At the r2SCAN level, NaVS<sub>2</sub> [R3m] shows a largest spin magnetic moment in an atom-centered sphere of 1.71 μB.

At the r2SCAN level, Mg5RhCu4 [P4/mmm] shows a CIE L* of 89, a CIE a* of 0.00, a colour coordinate b* of 1 and a chroma C* of 1.

At the r2SCAN+rVV10 level, CuTe2Br [P21/c] shows a conduction-band effective mass of 0.77 m0.

According to r2SCAN+rVV10 shifted to the HSE06 gap, (H3O)C2O2Cl3·5H2O [P-1] has a refractive index at 589 nm in a direction 14° from the b axis of 1.54, a n(589 nm) at 21° from c of 1.56 and an index of refraction at 589 nm along a principal axis tilted 14° from a of 1.62.

At the r2SCAN shifted to the HSE06 gap level, RbTl<sub>2</sub>MgF<sub>5</sub> [Immm] shows a refractive index in the long-wavelength limit of 1.75, an electronic dielectric constant of 3.06, a real refractive index (589 nm) of 1.79, a double refraction at long wavelengths of 0.069, a birefringence value (Δn) at λ = 589 nm of 0.088 and a constringence of 25.

According to HSE06, Li<sub>4</sub>P<sub>2</sub>S<sub>6</sub> [P-3m1] has a calculated lowest direct bandgap of 3.76 eV and a calculated SOC-corrected band gap of 3.72 eV. When Li4P2S6 (trigonal P321) is measured, the band gap is 3.74 eV (powder, diffuse reflectance spectroscopy).

At the r2SCAN+SOC level, PbS [P21/m] shows a r2SCAN band gap with spin-orbit coupling of 0.86 eV. Experiment gives PbS (phase not stated) a band gap of 0.41 eV (bulk value).

At the r2SCAN+U level, MnFeSbO<sub>6</sub> [P4<sub>2</sub>nm] shows a shear elastic modulus of 113 GPa, an E of 288 GPa, a Poisson's ratio of 0.28, a calculated density of 5.79 g/cm³, a bulk modulus B of 216 GPa and a universal anisotropy index (5G_V/G<sub>R</sub> + K<sub>V</sub>/K<sub>R</sub> − 6) of 1.4.